Simulation summary

crystal	symmetry	system	lab value	functional	formation enthalpy [eV atom⁻¹]
antiperovskite Yb3SnO	Pm-3m	-	-	r²SCAN+rVV10	-1.8
rhombohedral AlSiTe3	R-3, No. 148	-	-	r²SCAN	-0.3
V3BO6	Pnma	-	-	r²SCAN+U+rVV10	-2.6
orthorhombic RuV2B2	Cmmm, No. 65	-	-	r²SCAN	-0.7
TiAl3-type Ga3Hf	-	-	formation enthalpy = -169.6 kJ/mol (298 K, direct synthesis calorimetry)	r²SCAN	-0.4
Fe2NiSi	F-43m	-	-	r²SCAN	-0.3
wurtzite-derived Mg2SbN3	Cmc21	-	-	r²SCANh	-0.5
Sr4As2O	I4/mmm	-	-	r²SCAN	-1.9
RaBi2Mo4O16	C2/c	-	-	r²SCAN+rVV10	-2.2
tetragonal chromium tantalate	I4_1md, No. 109	-	-	HSE06	-2.7
rhombohedral Mg3Li2Si2	R3m, No. 160	-	-	r²SCAN	-0.2
tetragonal Al2CuAsSe2	I-4m2, No. 119	-	-	r²SCAN	-0.7
AgScSe2	P-3m1	-	-	HSE06+D3	-1.3
orthorhombic La2Sr2O5	Cmce, No. 64	-	-	r²SCAN	-3.3
tetragonal Bi4NbTi4	I4/m, No. 87	-	-	GGA-PBEsol	-0.2
triclinic FeCo9O20	P-1, No. 2	-	-	r²SCAN+U+rVV10	-0.8
FeRh6B3	Cm	-	-	r²SCAN	-0.3
hexagonal HfNi2Sb	P6_3/mmc, No. 194	-	-	r²SCAN	-0.5
BiScTe3	R3m	-	-	r²SCAN+D4	-0.8
CoHf2N2	I4/mmm	-	-	r²SCAN	-1.6
trigonal GaCr2V3	P-3m1, No. 164	-	-	GGA-PBEsol	-0.1
orthorhombic Mn3B	Cmcm, No. 63	-	-	r²SCAN	-0.2
scheelite-type potassium perrhenate	-	-	formation enthalpy = -264.02 kcal/mol (298 K)	r²SCAN	-2.1
trigonal ThPt2O6	P-31m, No. 162	without spin polarization	-	r²SCAN	-1.8
Pd15PtCd4	P4/mmm	-	-	r²SCAN	-0.2
orthorhombic AgSbTe	Pnma, No. 62	-	-	r²SCAN+rVV10	0.0
Gd3YO6	Ia-3	-	-	HSE06	-3.6
hexagonal Mn6ScGe6	P6/mmm, No. 191	-	-	r²SCAN	-0.3
Sr2PbO4-type cadmium orthostannate	-	-	-	r²SCAN+rVV10	-1.6
cubic SnGaNi	F-43m, No. 216	-	-	r²SCAN	-0.2
cubic AlBe4Pt	F-43m, No. 216	-	-	MS2	-0.5
tetragonal GaZn2CuTe4	I-42m, No. 121	-	-	r²SCAN+rVV10	-0.4